Crystal	Symmetry	System	Method	Computed VBM–CBM gap [eV]	lab value
cubic Cr4MnCaSe8	F-43m	+0.5% uniaxial strain along [111]	HSE06	1.33	-
AgAu3Br3I	Cm	-	RS-DDH	3.83	-
trigonal Ga2In2PSb3	P3m1	-1.6% uniaxial strain along [0001]	PBEsol	0.00	-
MgIn2SeSTe2	P1	-	AM05	1.13	-
Cd4Zn2S3Se3	P3m1	-	HSE06	1.72	-
triclinic ZnMgSi2Sb3P	P1	+1.6% uniaxial strain along [001], other dimensions held	revTPSS	0.70	-
rhombohedral rhenium diboride	R-3m	+0.8% biaxial strain in the (10-10) plane	PBEsol	0.00	-
rutile tin dioxide	-	-	DD-RSH-CAM	3.97	band gap = 3.5 eV (rutile)
tetragonal PdRhTi4	P4/mmm	-1% biaxial strain in the (001) plane	OFR2	0.00	-
orthorhombic Tl2ICl	Amm2	+1% biaxial strain in the (001) plane	HSE06	2.34	-
cubic TlLi3	Fm-3m	+0.5% biaxial strain in the (111) plane	PBEsol+SOC	0.00	-
tetragonal SnSi5	I-4m2	-1.5% uniaxial strain along [001]	TASK	0.62	-
tetragonal Li4OBr2	I4/mmm	+1.5% uniaxial strain along [110]	r2SCAN	5.34	-
tetragonal FeWV2Ta2	P4mm	-	PBEsol	0.00	-
η-Sn4Au	Ccce	-0.8% biaxial strain in the (010) plane	r2SCAN	0.00	-
zinc-blende aluminum arsenide	-	+2% biaxial strain in the (111) plane, other dimensions held	HSE06	2.16	unstrained AlAs (F-43m): band gap = 2.16 eV